DFT results

We ran HISS on FrInSe2 (R-3m, #166) and found that its wavenumber of the lowest-lying optical phonon at the Brillouin zone centre (negative if imaginary) is 43.77 cm-1.

We ran MACE-MPA-0+D3(BJ) (machine-learned potential) on Sr3CaSO3 (Amm2, #38) (remark: doubtful: the cell and its end members may not have kept one structure) and found that its Sr3CaO4–Sr3CaS4 mixing energy (Cmmm endmembers as reference) is 94.80 meV/atom.

We ran LDA on SiSeS (P2/m, #10) (remark: without LO-TO splitting) and found that its highest phonon wavenumber at q = 0 (without LO–TO splitting) is 532 cm-1.

We ran HSE03+SOC on TiW6Ga (Amm2, #38) (remark: doubtful: the average over energy may be far from the value at the Fermi level itself, and can even change the other way) and found that its DOS within ~0.2 eV of EF is 0.398 states/eV per atom.

We ran PBEsol+SOC on TaPd2 (Cmcm, #63) and found that its computed band gap is 0.0 eV.

We ran optB88-vdW on ZrSn5O3 (P31m) (remark: doubtful) and found that its DOS within ~0.2 eV of EF is 0.468 states/eV per atom.

We ran LDA on zincblende magnesium telluride and found that its average volume per atom is 32 A^3/atom. In experiments on MgTe (P63mc), the volume is 33.00 Å³/atom (diffraction).

We ran r²SCAN on MgBi2O6 (P42/mnm, #136) (+1% uniaxial strain along [001]) and found that its unit-cell edge length a is 4.826 Å, its lattice parameter c is 9.859 Å, its density is 7.785 g/cc, its mean nearest-neighbour (NN) spacing is 2.090 Å, its minimum first-shell distance around Mg is 2.072 Å and its longest center-to-vertex distance in the Mg coordination polyhedron is 2.098 Å. Experiment gives unstrained MgBi2O6 (trirutile, P42/mnm) a = 4.826, c = 9.719 Å (X-ray diffraction).